Within MACE-MPA-0 (machine-learned potential), Al5P3As2 (space group R3m) (+2% uniaxial strain along [0001]) is found to have a V/N of 21.9 Å³ per atom.

Within CHGNet 0.3.0+D3(BJ) (machine-learned potential), CdI2-type MgI2 (space group P-3m1) (-1.2% biaxial strain in the (0001) plane) is found to have a V/N of 32.8 Å³ per atom. Experiment gives unstrained MgI2 (P-3m1) a volume of 34.18 Å³/atom (150 K, diffraction).

SnSi7 (space group Pm) (on the lattice of GeSi7) was studied in HSE, where its theoretical band-gap energy equals 0.36 eV.

GeSi2O6 (space group C2) (+3.6% biaxial strain in the (010) plane) was studied in GGA-PBE, where its strain energy Es equals 10.40 meV atom⁻¹ and its average in-plane stress (σxx + σyy)/2 (tensile > 0) equals 3.494 GPa.

Within GGA-PBEsol, SnSi5 (space group P3m1) is found to have a V/N of 22.2 Å³ per atom.

Within PET-MAD-S 1.6 (machine-learned potential), LiSb2 (space group Cmcm) is found to have a heat of formation of -0.21 eV per atom.

Cu8O3S (space group P-42m) was studied in GGA-PBEsol, where its me* equals 0.35 m_0.

Within DFT-LDA, lithium bismuthate (LiBiO3) (space group R-3) is found to have a V/N of 12.1 Å³ per atom.